First-principles data

With r2SCAN, we obtain for ordered Mg0.4Zn0.6Se0.8Te0.2 (R3m) a calculated direct band gap of 1.126 eV.
With PBEsol, we obtain for MgTlO6Br (P312) (on the lattice of MgTlO6I) an electronic DOS in a window of about ±0.2 eV centered on the Fermi energy of 0.518 states/eV per atom.
With HSE06, we obtain for Ir3In intermetallic (Pm-3m) (lattice parameters set to Pt3In values) (remark: doubtful) a Fermi velocity averaged over the Fermi surface of 3.940 10⁵ m/s.
Calculations on MgYPt2 intermetallic (P4/mmm) with PET-MAD-S 1.6 (machine-learned potential) (remark: without LO-TO splitting) yield a maximum zone-center phonon frequency (no LO-TO splitting) of 292 cm-1.
Calculations on the hafnium zirconium tin telluride HfZrSnTe6 (P3m1) with r2SCAN (remark: doubtful: it includes the strain energy of another functional's geometry) yield a formation enthalpy of -0.73 eV/atom.
Calculations on the cesium gold phosphide Cs2AuP (Cmcm) with PBEsol (remark: doubtful) yield a mean clamped-ion dielectric constant of 7.590 and an orientationally averaged refractive index in the long-wavelength limit of 2.755.
With LDA, we obtain for ordered LiMg0.5Cd0.5N (R3m) a V/N of 11.0 Å³/atom.
Calculations on GeSSe (P2_1/c) with LDA yield an electron band mass of 0.58 m_e.
With LDA, we obtain for the rubidium gold telluride RbAu3Te2 (P-3m1) (remark: doubtful: it relaxed to a cell whose proportions differ from the given one's by over 8%; without LO-TO splitting) a maximum zone-center phonon frequency (no LO-TO splitting) of 215 cm-1.
Calculations on Si3GeS4Se4 (P1) with PBEsol yield an electron band mass of 0.77 m_e.
With PET-OMAD-S (machine-learned potential), we obtain for the lithium beryllium phosphide LiBeP (R-3m) a V/N of 13.1 Å³/atom. As measured, LiBeP (P4/nmm) has a volume of 13.15 Å³/atom (diffraction).
Calculations on CrFe5Pd4 intermetallic (Cmmm) with r2SCAN (remark: doubtful) yield a polycrystalline Poisson's ratio ν (Hill average) of 0.339, a polycrystalline longitudinal sound velocity of 4.829 km s⁻¹, a polycrystalline transverse sound velocity of 2.385 km s⁻¹ and a θD from elastic constants of 335.1 K.
Calculations on NiTe (R-3m) (-1% uniaxial strain along [1-100]) with HSE06+D3(BJ) yield a V/N of 19.1 Å³/atom. Experimentally, unstrained NiTe (P63/mmc) has a volume of 18.45 Å³/atom (diffraction).
With PBEsol, we obtain for La3Y2LuSb3P3 (Cm) a θD from elastic constants of 276.8 K.
With HSE06, we obtain for ordered CdGe0.5Si0.5N2 (I-4) a calculated band gap of 2.53 eV.
With r2SCAN, we obtain for the titanium sulfide Ti4S5 (I4/m) a formation enthalpy of -1.57 eV/atom.
Calculations on Sn2PbSiO8 (Cmm2) (lattice parameters set to Sn2GeSiO8 values) with HISS yield a calculated direct band gap of 4.518 eV.
Calculations on VCrTi2Ta2C6 (C2) with r2SCAN (remark: doubtful) yield an average distance between V and its 6 nearest neighbours of 2.153 Å and an average distance between Cr and its 6 nearest neighbours of 2.166 Å.
With r2SCAN, we obtain for TaTiMo10 intermetallic (P-1) a maximum distance from Mo to its first-shell neighbors of 3.193 Å.
Calculations on ordered BaPdTe0.75Se0.25 (Imm2) ((010) biaxial strain, ε = +3%) with PET-OMat-S (machine-learned potential) yield an E_strain of 18.68 meV atom⁻¹ and a mean in-plane stress σ∥ (positive = tensile) of 3.271 GPa.
With SevenNet-l3i5 (machine-learned potential), we obtain for KLuO2 (R-3m) a V/N of 15.5 Å³/atom.
With vdW-DF2, we obtain for ordered AgCuAl3.5In0.5 (Fmm2) a V/N of 19.8 Å³/atom.
With r2SCAN-L, we obtain for the tantalum germanide TaGe2 (P6_222) a V/N of 16.2 Å³/atom. When it is measured, the volume is 15.79 Å³/atom (diffraction).
Calculations on tungstenite (WS2) (P6_3/mmc) ([11-20]–[0001] shear strain: +3.38%) with r2SCAN+D3(BJ) yield a lowest optical-branch frequency at the BZ center (negative for an imaginary mode) of 22.91 cm-1.